First-principles data

We ran r2SCAN+U on tetragonal SrAcCrO4 (I4mm, No. 107) and found that its volume is 14 Å³ per atom.

We ran DFT-PBE on GdZnIn (P63mc) and found that its formation energy is -0.5 eV per atom.

When cubic AgAl4BS8 (F-43m, No. 216) is calculated with DFT-r2SCAN, the density is 3.28 g/cm³, the energy above competing phases is 202 meV/atom and the cohesive energy is 4.17 eV/atom.

When triclinic BP3N6 (P-1, No. 2) is calculated with DFT-PBE, the magnetic moment is 0.0 μB per atom.

We ran DFT-r2SCAN on rhombohedral TiP2O6 (R-3, No. 148) and found that its formation energy is -2.6 eV per atom.

When triclinic CuMo2O7 (P-1, No. 2) is calculated with DFT-r2SCAN, the formation energy is -1.8 eV per atom.

We ran r2SCAN+rVV10 on wurtz-stannite Ag2HgGeS4 (Pmn21, No. 31) and found that its shear modulus is 14 GPa and its Young's modulus is 39 GPa.

We ran r2SCAN+rVV10 on orthorhombic TlInO2 (Ima2, No. 46) and found that its magnetic moment is 0.0 μB per atom.

We ran r2SCAN+rVV10 on trigonal V2SI2 (P-3m1, No. 164) and found that its largest atomic moment is 2.37 μB, its magnetisation is 0.00 T and its lead of parallel spins over the best other order is -205.9 meV per magnetic atom.

When cubic CuHg3Te4 (P-43m, No. 215) is calculated with DFT-r2SCAN, the volume is 32 Å³ per atom.

We ran r2SCAN+U on triclinic VB3O6 (P-1, No. 2) and found that its largest atomic moment is 1.49 μB, its magnetisation is 0.00 T and its lead of parallel spins over the best other order is -101.6 meV per magnetic atom.

We ran DFT-r2SCAN on Hf3Pb (R3m) and found that its bulk modulus is 103 GPa.

When triclinic cobalt monoxide (P1, No. 1) is calculated with r2SCAN+U, the magnetisation is 0.00 T.

When orthorhombic ferric oxychloride (Imma, No. 74) is calculated with r2SCAN+rVV10, the volume is 16 Å³ per atom. Measurements on FeOCl (Pmmn) find a volume of 16.47 Å³/atom (diffraction).

When rhombohedral PbMnF6 (R-3, No. 148) is calculated with DFT-HSE06, the largest atomic moment is 2.53 μB, the magnetisation is 0.00 T and the lead of parallel spins over the best other order is -1 meV per magnetic atom.

We ran DFT-r2SCAN on rhombohedral HfNi2ZnSb2 (R3m, No. 160) and found that its formation energy is -0.5 eV per atom.

When monoclinic LaCoOs3B4 (P2, No. 3) is calculated with DFT-r2SCAN, the density is 12.10 g/cm³, the energy above competing phases is -10 meV/atom, the cohesive energy is 6.86 eV/atom and the states at Fermi level is 0.12 per eV per atom.

We ran r2SCAN+D4 on trigonal Li2Mo3Te7I6 (P3, No. 143) and found that its density is 4.88 g/cm³ and its energy above competing phases is 88 meV/atom.

We ran DFT-r2SCAN on orthorhombic RbK2Ag2Au5 (Cmmm, No. 65) and found that its formation energy is -0.2 eV per atom.

When Be3WN4 (Pmn21) is calculated with DFT-r2SCAN, the volume is 9 Å³ per atom.

We ran DFT-HSE06 on LiBeN (Pnma) and found that its formation energy is -0.8 eV per atom.

We ran DFT-r2SCAN on orthorhombic K2BiTaO6 (Cmmm, No. 65) and found that its formation energy is -2.1 eV per atom.

When LiOH·H2O (C2/m) is calculated with GW (G0W0@r2SCAN), the calculated band gap is 8.8 eV.

When monoclinic NaCr2O4 (C2/m, No. 12) is calculated with DFT-PBE, the density is 3.87 g/cm³, the energy above competing phases is 37 meV/atom, the cohesive energy is 5.04 eV/atom and the states at Fermi level is 0.38 per eV per atom.

When orthorhombic PbMnO2 (Pnma, No. 62) is calculated with r2SCAN+U, the magnetic moment is 0.0 μB per atom.

We ran r2SCAN+rVV10 on cubic La3Au3Sb4 (I-43d, No. 220) and found that its density is 9.47 g/cm³, its energy above competing phases is -71 meV/atom and its cohesive energy is 4.62 eV/atom.

When tetragonal Na2U3O10 (I4/mmm, No. 139) (spin polarisation off) is calculated with r2SCAN+U, the formation energy is -2.9 eV per atom.

When triclinic W4Si8N16Se3 (P-1, No. 2) is calculated with r2SCAN+rVV10, the calculated band gap is 1.2 eV.

We ran r2SCAN+D4 on HgIBr (P21) and found that its calculated band gap is 2.4 eV. Measurements on HgIBr (alloy, Cmc21) find a band gap of 2.7 eV (approximate absorption edge from UV-vis diffuse reflectance).

We ran r2SCAN+U+rVV10 on Rb2CuMnCl6 (Cmcm) and found that its largest atomic moment is 4.34 μB, its magnetisation is 0.20 T, its size of the spin polarisation at Fermi level is 100 % and its lead of parallel spins over the best other order is 75 meV per magnetic atom.

We ran DFT-HSE06 on tetragonal RbAuC2 (P4/mmm, No. 123) and found that its calculated least direct gap is 3.09 eV.

We ran HSE06 under pressure (with r2SCAN's cells and pressures) on tetragonal Ca3LaSbTe3 (P4/mmm, No. 123) and found that its least direct HSE06 gap's slope with the logarithm of the volume is 3.32 eV.